Simulation summary

compound; space group; experiment; theory; result
tetragonal GaO4Sb; I4_1md; -; r²SCAN; "stiffness coefficient c11 438 GPa; stiffness coefficient c12 13.6 GPa; stiffness coefficient c13 154 GPa; stiffness coefficient c33 450 GPa; stiffness coefficient c44 113 GPa; stiffness coefficient c66 50.7 GPa"
chalcopyrite AgAlTe2; -; -; r2SCAN+rVV10 and r2SCAN; "stiffness coefficient c11 66.0 GPa; stiffness coefficient c12 41.8 GPa; stiffness coefficient c13 43.6 GPa; stiffness coefficient c33 61.2 GPa; stiffness coefficient c44 23.1 GPa; stiffness coefficient c66 23.4 GPa"
orthorhombic Ca3O7Sn2; Cmc2_1; -; r²SCAN; "stiffness coefficient c44 74.9 GPa; stiffness coefficient c55 76.5 GPa; stiffness coefficient c66 76.0 GPa"
monoclinic LuO6Y3; C2; -; r²SCAN; "stiffness coefficient c44 76.7 GPa; stiffness coefficient c55 57.0 GPa; stiffness coefficient c66 76.6 GPa; stiffness coefficient c15 0.2 GPa; stiffness coefficient c25 0.0 GPa; stiffness coefficient c35 0.2 GPa"
cubic S4Se4SiV4; F-43m; -; r2SCAN+U and PBEsol+U; "stiffness coefficient c44 40.5 GPa; stiffness coefficient c55 40.0 GPa; stiffness coefficient c66 45.1 GPa; stiffness coefficient c15 -0.8 GPa; stiffness coefficient c25 0.3 GPa; stiffness coefficient c35 -1.1 GPa"
AgInAl4Te8; C2; -; r2SCAN+rVV10 and r2SCAN; stiffness coefficient c46 0.2 GPa
BaMo2TeO9; P21; -; r²SCAN; "stiffness coefficient c11 77.8 GPa; stiffness coefficient c12 32.5 GPa; stiffness coefficient c13 31.9 GPa; stiffness coefficient c22 116 GPa; stiffness coefficient c23 47.0 GPa; stiffness coefficient c33 110 GPa"
Ag2MgSnS4; P-42m; -; r²SCAN; "stiffness coefficient c11 68.0 GPa; stiffness coefficient c12 52.7 GPa; stiffness coefficient c13 50.7 GPa; stiffness coefficient c33 73.0 GPa; stiffness coefficient c44 20.5 GPa; stiffness coefficient c66 24.4 GPa"
monoclinic Al2As3Ga; Cc; -; r²SCAN; "stiffness coefficient c44 40.7 GPa; stiffness coefficient c55 40.5 GPa; stiffness coefficient c66 49.6 GPa; stiffness coefficient c15 12.9 GPa; stiffness coefficient c25 -12.9 GPa; stiffness coefficient c35 0.0 GPa"
tetragonal GaO6RuSb; P4_2nm; -; r2SCAN and HSE06; "stiffness coefficient c11 293 GPa; stiffness coefficient c12 196 GPa; stiffness coefficient c13 161 GPa; stiffness coefficient c33 492 GPa; stiffness coefficient c44 124 GPa; stiffness coefficient c66 217 GPa"
NbN; I41md; -; r²SCAN; "stiffness coefficient c11 727 GPa; stiffness coefficient c12 152 GPa; stiffness coefficient c13 147 GPa; stiffness coefficient c33 646 GPa; stiffness coefficient c44 221 GPa; stiffness coefficient c66 238 GPa"
Zn4OS3; P-43m; -; r²SCAN; "stiffness coefficient c11 121 GPa; stiffness coefficient c12 76.5 GPa; stiffness coefficient c44 50.7 GPa"
tetragonal O12Pb4Ti3Zr; I4mm; -; r²SCAN; "stiffness coefficient c11 231 GPa; stiffness coefficient c12 93.8 GPa; stiffness coefficient c13 73.4 GPa; stiffness coefficient c33 54.6 GPa; stiffness coefficient c44 45.4 GPa; stiffness coefficient c66 94.1 GPa"
orthorhombic BaO6P2; P2_12_12_1; -; r²SCAN; "stiffness coefficient c11 133 GPa; stiffness coefficient c12 32.3 GPa; stiffness coefficient c13 25.2 GPa; stiffness coefficient c22 77.3 GPa; stiffness coefficient c23 23.7 GPa; stiffness coefficient c33 83.7 GPa"
Ag2CdSiTe2Se2; C2; -; r2SCAN+rVV10 and r2SCAN; "stiffness coefficient c44 19.3 GPa; stiffness coefficient c55 12.7 GPa; stiffness coefficient c66 18.6 GPa; stiffness coefficient c15 -1.9 GPa; stiffness coefficient c25 1.6 GPa; stiffness coefficient c35 6.8 GPa"
sillenite-type Bi12O20Si; -; C11 129 GPa (sillenite), C12 29.4 GPa (sillenite), C44 25 GPa (295 K, piezoelectric resonance); r²SCAN; "stiffness coefficient c11 91.1 GPa; stiffness coefficient c12 35.0 GPa; stiffness coefficient c44 29.9 GPa"
CuV5O12; C2; -; PBEsol+U; "stiffness coefficient c44 24.2 GPa; stiffness coefficient c55 29.8 GPa; stiffness coefficient c66 40.4 GPa; stiffness coefficient c15 -3.7 GPa; stiffness coefficient c25 -4.8 GPa; stiffness coefficient c35 -3.2 GPa"
CoCr2Se3S; Cm; -; r2SCAN and HSE06; stiffness coefficient c46 2.8 GPa
monoclinic MnO12V5; C2; -; r2SCAN+U and HSE06; stiffness coefficient c46 -5.0 GPa
orthorhombic AlBaN5O3Si4; Cmc2_1; -; r²SCAN; "stiffness coefficient c11 325 GPa; stiffness coefficient c12 60.6 GPa; stiffness coefficient c13 93.8 GPa; stiffness coefficient c22 223 GPa; stiffness coefficient c23 107 GPa; stiffness coefficient c33 294 GPa"
monoclinic O6Ti2Zr; Cm; -; r²SCAN; stiffness coefficient c46 -5.9 GPa
TlVO2(SO4)·3H2O; P21; -; r²SCAN; "stiffness coefficient c11 143 GPa; stiffness coefficient c12 15.7 GPa; stiffness coefficient c13 27.0 GPa; stiffness coefficient c22 44.3 GPa; stiffness coefficient c23 20.7 GPa; stiffness coefficient c33 50.6 GPa"
monoclinic ordered Ga0.25Al0.75N; Pm; -; r²SCAN; stiffness coefficient c46 -1.5 GPa
monoclinic O5SrTi2; C2; -; r²SCAN; "stiffness coefficient c44 100 GPa; stiffness coefficient c55 57.2 GPa; stiffness coefficient c66 78.2 GPa; stiffness coefficient c15 0.4 GPa; stiffness coefficient c25 -10.2 GPa; stiffness coefficient c35 -7.0 GPa"